DFT-HSE06 run on antimony sulfoiodide in Pnma finished: calculated least direct gap = 2.47 eV; vs experiment: smallest direct gap = 1.88 eV (paraelectric, along c, 298 K, E parallel to c, absorption edge)
DFT-HSE06 run on ordered Cs0.5Rb0.5Cu2F6 in Pmn2_1 finished: calculated least direct gap = 0.91 eV
DFT-HSE06 run on LiSnPS in Pca21 finished: calculated least direct gap = 2.70 eV
HSEsol run on BeP2N4 in Fd-3m finished: calculated least direct gap = 5.29 eV, density = 4.09 g/cm³, energy above competing phases = 193 meV/atom
r2SCAN+rVV10 run on Nb2O6Se in Cmm2 finished: calculated least direct gap = 0.19 eV
DFT-HSE06 run on magnesite (MgCO3) in R-3c finished: calculated least direct gap = 7.68 eV
r2SCAN+rVV10 run on OSeTe in R-3m finished: calculated least direct gap = 1.45 eV
r2SCAN+U run on Y2NiSiO6 in C2/c finished: calculated least direct gap = 3.70 eV
DFT-HSE06 run on Lu3O6Rh in Ia-3 finished: calculated least direct gap = 2.96 eV, calculated band gap with spin-orbit coupling = 2.89 eV
DFT-r2SCAN run on AlB2Ba2F14Li in R3 finished: calculated least direct gap = 8.71 eV
DFT-r2SCAN run on strontium indate in Cmcm finished: calculated least direct gap = 2.24 eV; vs experiment: SrIn2O4 (Pnma): optical gap = 3.8 eV (from a Tauc plot, at an unstated temperature, by diffuse reflectance, on a powder)
r2SCAN+rVV10 run on GaHfO5Sc in P-1 finished: calculated least direct gap = 4.35 eV
DFT-HSE06 run on BaNbO4Rb in P2_1/c finished: calculated least direct gap = 5.93 eV
DFT-HSE06 run on Al2SiO5 in Pnnm finished: calculated least direct gap = 6.85 eV; vs experiment: band gap = 9.2 eV (andalusite, 300 K, normal-incidence specular reflectance)
r2SCAN+U run on La2O5Ti in P2_1/m finished: calculated least direct gap = 3.69 eV
r2SCAN+U run on CuSO4 in C2/c finished: calculated least direct gap = 2.11 eV
DFT-HSE06 run on BaCuGaP2 in Imma finished: calculated least direct gap = 0.76 eV, density = 5.32 g/cm³
DFT-HSE06 run on O7Tb2Tc2 in Fd-3m (remark: 4f levels left out) finished: calculated least direct gap = 2.91 eV, calculated band gap with spin-orbit coupling = 2.80 eV
r2SCAN+U run on InCrMo2O6 in R3 finished: calculated least direct gap = 2.93 eV
DFT-r2SCAN run on CaHfSe6Y2 in Cmcm finished: calculated least direct gap = 1.90 eV
DFT-HSE06 run on Cs3Pb4Tl2 in Immm finished: calculated least direct gap = 0.94 eV, calculated band gap with spin-orbit coupling = 0.71 eV
DFT-HSE06 run on BeMgO2 in R-3m finished: calculated least direct gap = 5.23 eV
r2SCANh run on Sb2O5 in C2/c finished: calculated least direct gap = 2.34 eV, density = 6.74 g/cm³, energy above competing phases = -129 meV/atom; vs experiment: density = 6.7 g/cm³
DFT-HSE06 run on Li5AsO in Pnma finished: calculated least direct gap = 2.33 eV, calculated band gap with spin-orbit coupling = 2.30 eV